Calculated properties

1. HfSnS2Te2 in P3m1, neutral S vacancy (site 1 of 4), 36-atom cell: optB88-vdW density of states within about 0.4 eV of the Fermi energy 0.432 states/eV per atom
2. MgPt3 in Pm-3m, point defect Pt_{Mg}[0], simulation box of 32 atoms: r²SCAN+SOC density of states within about 0.4 eV of the Fermi energy 0.758 states/eV per atom
3. Na2In2GeSe6 in Cc, point defect V_{Se}[0] (site 5 of 6), simulation box of 44 atoms: HSE calculated maximum bandgap in the neighbourhood of the Fermi energy 2.290 eV, calculated E_LUMO − E_HOMO 2.290 eV [lab value: undoped Na2In2GeSe6 (Cc): optical gap 2.47 eV (at an unstated temperature)]
4. CaMnSb2 in P4/nmm, point defect Mn_{Sb}[0] (4-fold site), 32-atom supercell, referenced to the pure elements: SevenNet-0 (machine-learned potential) (remark: not the ground state) formation energy 2.50 eV
5. Co6Ge2Si in P-62m: HSE (remark: doubtful: the cell isn't fully relaxed) calculated E_g 0.00 eV
6. CuIn5S4Se4 in P-42m, neutral In vacancy (next to 2 S and 2 Se), 28-atom cell: r²SCAN net spin magnetic moment per cell 3 μB, largest local magnetic moment (spin contribution) 0.413 μB
7. YAg8 in I4/mmm, (110) surface plane, 18.6-Å-thick slab: rev-vdW-DF2 density of states within about 0.2 eV of the Fermi energy 0.468 states/eV per atom
8. CoNi2Te2 in Ibam, (010) surface plane, 10.4-Å-thick slab: r²SCAN+rVV10 surface energy 0.59 J/m²
9. USbTe in P4/nmm, (100) surface plane, 6.4-Å-thick slab: HSE vacuum work function 4.39 eV
10. NbMo3S8 in Cm, ultrathin sheet, 2L: r²SCAN density of states within about 0.2 eV of the Fermi energy 0.281 states/eV per atom
11. InBiS2 in C2/m: HSE (remark: doubtful: it includes the strain energy of another functional's geometry) enthalpy of formation -0.46 eV per atom
12. Zr3Ir2PdAl3, (10-10)-oriented film, ~12 Å thick, indexed on the ordered crystal's axes, outermost Zr replaced by Hf: DFT-LDA vacuum work function 3.99 eV